Simulation summary

According to DFT-PBEsol, KI in Fm-3m (-1.5% uniaxial strain along [110]) (remark: without LO-TO splitting) has a maximum zone-center phonon frequency (no LO-TO splitting) of 102 cm⁻¹. Experimentally, KI (Fm-3m) has a highest zone-centre phonon of 101 cm⁻¹ (film, far-infrared transmission).

At the GFN1-xTB (tight binding) level, Pb4TeSe3 in Pm-3m (-2.4% uniaxial strain along [111]) (remark: without LO-TO splitting) shows a maximum zone-center phonon frequency (no LO-TO splitting) of 114 cm⁻¹.

According to DFT-PBEsol, Ag2Mg3Se4 in P-43m (remark: without LO-TO splitting) has a maximum zone-center phonon frequency (no LO-TO splitting) of 280 cm⁻¹.

According to DFT-PBE, MgMnO2 in R-3m (remark: not the ground state; without LO-TO splitting) has a maximum zone-center phonon frequency (no LO-TO splitting) of 505 cm⁻¹.

At the EAM (force field) level, Co2AgCu in P-6m2 (remark: without LO-TO splitting) shows a maximum zone-center phonon frequency (no LO-TO splitting) of 270 cm⁻¹.

At the PET-MAD-S 1.6 (machine-learned potential) level, Ru3Rh in P-6m2 (remark: without LO-TO splitting) shows a maximum zone-center phonon frequency (no LO-TO splitting) of 240 cm⁻¹.

At the DFT-r2SCAN level, ordered Sn0.5Si0.5O2 in Cmmm (remark: without LO-TO splitting) shows a maximum zone-center phonon frequency (no LO-TO splitting) of 858 cm⁻¹.

At the DFT-PBEsol level, ordered In0.5Ga0.5As0.5Sb0.5 in P3m1 (+3% shear strain between [0001] and [1-100]) (remark: without LO-TO splitting) shows a maximum zone-center phonon frequency (no LO-TO splitting) of 237 cm⁻¹.